r²SCAN+D3(BJ)-ATM run on (11-20) rhombohedral Al2MgPt4Y surface in R-3m, No. 166, t_film = 4.3 Å (remark: doubtful) finished: electronic DOS in a window of about ±0.2 eV centered on the Fermi energy = 0.362 states/eV per atom
r²SCAN run on (110) monoclinic GePt10Si4 surface in C2/m, No. 12, t_film = 10.7 Å finished: electronic DOS in a window of about ±0.2 eV centered on the Fermi energy = 0.392 states/eV per atom
HISS run on Al4CuRu, film, in (100) orientation,, about 12 Å thick, with nickel in place of the outermost aluminum finished: electronic DOS in a window of about ±0.2 eV centered on the Fermi energy = 0.328 states/eV per atom
r²SCAN+rVV10 run on orthorhombic MoS3SeW in Pmn21, No. 31, 2D sheet, 2 ML (remark: doubtful) finished: VBM depth below vacuum = 5.90 eV
HISS run on (001) monoclinic germanium(IV) oxide surface in C2/m, No. 12, t_film = 10.5 Å finished: VBM depth below vacuum = 10.46 eV
GGA-PBEsol run on (010) monoclinic Cu7Ni3 surface in C2/m, No. 12, t_film = 3.5 Å finished: electronic DOS in a window of about ±0.2 eV centered on the Fermi energy = 1.092 states/eV per atom
r²SCAN+SOC run on (110) tetragonal GaLa2Pd surface in P4/mmm, No. 123, t_film = 7.7 Å finished: surface energy per unit area = 0.89 J/m2
r²SCAN run on Ba3RuPd4Au4 in P2 finished: average distance between Ru and its 6 nearest neighbours = 2.807 Å
GGA-PBEsol run on monoclinic Ag8ScZn4 in C2/m, No. 12, neutral vacancy on the Ag sublattice (12-fold site), 26-site supercell finished: electronic DOS in a window of about ±0.4 eV centered on the Fermi energy = 0.432 states/eV per atom
r²SCAN+rVV10 run on triclinic PtRu3W2 in P1, No. 1 finished: calculated bandgap energy = 0.00 eV
PET-MAD-S 1.6+D3(BJ) (machine-learned potential) run on monoclinic caesium tin chloride in P21/c, No. 14 (remark: doubtful: it relaxed to a cell whose proportions differ from the given one's by over 8%) finished: atomic volume = 33.7 Å^3/atom; vs observed: volume 34.30 Å³/atom (diffraction)
GGA-PBEsol run on Mg2Co3Ga in P63/mmc finished: electronic DOS in a window of about ±0.4 eV centered on the Fermi energy = 0.900 states/eV per atom, spin polarisation in the vicinity of the Fermi level = -52.00 %, G_Hill = 62.46 GPa, VRH-averaged elastic modulus E = 160.9 GPa, elastic stiffness coefficient c11 = 224.8 GPa, elastic stiffness coefficient c12 = 96.25 GPa
GGA-PBEsol run on Ba3Sr5Ca2Zn2 in Imm2 finished: speed of sound (longitudinal, polycrystalline) = 2.875 km/s, polycrystalline transverse sound velocity = 1.687 km/s, θD^el = 158.6 K
HSE06 run on trigonal Cu2Ga2ScY in P-3m1, No. 164 (remark: doubtful: it includes the strain energy of another functional's geometry) finished: heat of formation = -0.58 eV atom⁻¹
r²SCAN run on (010) monoclinic AlIn4N5 surface in Cm, No. 8, t_film = 6.9 Å finished: surface energy per unit area = 1.60 J/m2
GGA-PBEsol run on monoclinic Au3O4 in P21/c, No. 14, Au-site Pt (site 2 of 2), 1/12 substitution finished: electronic DOS in a window of about ±0.4 eV centered on the Fermi energy = 0.354 states/eV per atom
HSE06 run on (100) tetragonal Hg2SeTe surface in P-4m2, No. 115, t_film = 11.2 Å finished: calculated bandgap energy = 0.89 eV
DSH run on Cs3CoH6 in Fm-3m finished: calculated largest energy gap near the Fermi level = 5.556 eV, calculated energy gap between occupied and unoccupied states = 5.556 eV
r²SCAN run on SiO2 in P6322, Pt substituting for Si, 1 in 12 finished: substitution energy = 11.75 eV
GGA-PBEsol run on Hf5TaRu6 in Immm (remark: without LO-TO splitting) finished: ω_max(Γ) = 212 1/cm
HSE06 run on (100) tetragonal AlIn8 surface in I4/mmm, No. 139, t_film = 5.1 Å (remark: doubtful: it includes the strain energy of another functional's geometry) finished: surface energy per unit area = 0.46 J/m2
HSEsol run on (110) tetragonal MgTaTi surface in P4/nmm, No. 129, t_film = 9.2 Å (remark: doubtful: it includes the strain energy of another functional's geometry) finished: surface energy per unit area = 1.87 J/m2
HSE06 run on Ir3RhAl4 in I4/mmm, (100) surface, 8.4 Å film finished: electronic DOS in a window of about ±0.2 eV centered on the Fermi energy = 0.342 states/eV per atom
HSE06 run on (001) monoclinic Ag2SrTe2 surface in C2/c, No. 15, t_film = 13.5 Å finished: VBM depth below vacuum = 4.97 eV